Simulation summary

SevenNet-0 (machine-learned potential) gives Ag₂InSbSe₄ (Cccm, No. 66) a volume of 23.9 Å³ per atom. PET-OMat-S+D3(BJ) (machine-learned potential) gives carbon bisulfide (Cmce, No. 64) ((001) biaxial strain, ε = -2.4%) a volume of 25.5 Å³ per atom. SevenNet-0 (machine-learned potential) predicts that HfO2 (Pbcn) (+0.75% uniaxial strain along [001]) has a volume of 12.5 Å³ per atom. Experiment gives unstrained HfO2 (P21/c) a volume of 11.53 Å³/atom (diffraction). rigid-ion Morse (force field) predicts that dimagnesium titanate (I-42d, No. 122) has a volume of 12.8 Å³ per atom. optB88-vdW predicts that CTe2 (Cmce) has a volume of 34.6 Å³ per atom. EAM (force field) gives TaCoAg (Cmcm, No. 63) (-0.8% [010] uniaxial strain) (remark: doubtful: it relaxed to a cell whose proportions differ from the given one's by over 8%) a volume of 15.4 Å³ per atom. TPSSh predicts that MgZn₂SeTe₂ (P3m1, No. 156) has a volume of 28.1 Å³ per atom. PET-MAD-S 1.6 (machine-learned potential) gives Pb₂CdSSe₂ (I4mm, No. 107) ((001) biaxial strain, ε = -0.8%) a volume of 26.2 Å³ per atom. OFR2 predicts that Ti₆RhPd (Pm-3, No. 200) has a volume of 15.6 Å³ per atom. PBEsol gives In₃AlP₂Sb₂ (P3m1, No. 156) ((10-10) biaxial strain, ε = -1%) a volume of 28.1 Å³ per atom. HISS gives Ca₂NiAu₃Ga₄ (P-4m2, No. 115) a volume of 19.5 Å³ per atom. PBEsol predicts that pyrochlore scandium pyrosilicate has a volume of 9.1 Å³ per atom. In the lab, Sc2Si2O7 (C2/m) shows a volume of 11.47 Å³/atom (diffraction). PET-OMAD-S (machine-learned potential) gives AgLiWO₄ (C2, No. 5) (chemically ordered, I-4) a volume of 15.5 Å³ per atom. PBEsol gives BaMg₂Au₂ (I4/mmm, No. 139) (+0.75% [001] uniaxial strain) a volume of 24.5 Å³ per atom. LDA gives NbV₄Rh (F-43m, No. 216) (+1.5% [001] uniaxial strain) a volume of 13.6 Å³ per atom. r2SCAN+D3(BJ) predicts that Zr₃SSe₃Te₂ (P3m1, No. 156) has a volume of 26.8 Å³ per atom.